Calculated properties

With LDA, we obtain for Al1 O4 Ta1 (P$\bar{4}$m2) a volume of 9.5 Å³ per atom. In the lab, Al1 O4 Ta1 (C2/m) shows a volume of 11.73 Å³/atom (diffraction).
With PBEsol, we obtain for Pt5 S4 (P2$_{1}$/c) a volume of 16.5 Å³ per atom.
Calculations on AgInPBr (I212121) with PET-MAD-S 1.6 (machine-learned potential) yield a volume of 28.5 Å³ per atom.
Calculations on ordered Ge$_{0.9}$Si$_{0.1}$ (R3m) (under biaxial strain of +1.2% in the (0001) plane) with Tersoff (force field) yield a volume of 22.8 Å³ per atom.
Calculations on Ba1 Cr1 F4 O1 (Fdd2) with PBE+U yield a volume of 14.8 Å³ per atom.
Calculations on La1 O3 Sc1 (P3m1) with PBEsol yield a volume of 13.5 Å³ per atom. In the lab, La1 O3 Sc1 (Pnma) shows a volume of 13.31 Å³/atom (diffraction).
With AM05, we obtain for Ba1 Hf2 O6 Sr1 (P4/mmm) (uniaxial [100] strain of -0.8%) a volume of 14.0 Å³ per atom.
Calculations on O5 Sn1 W1 (I4mm) (at 3 GPa) with PBE yield a volume of 18.4 Å³ per atom.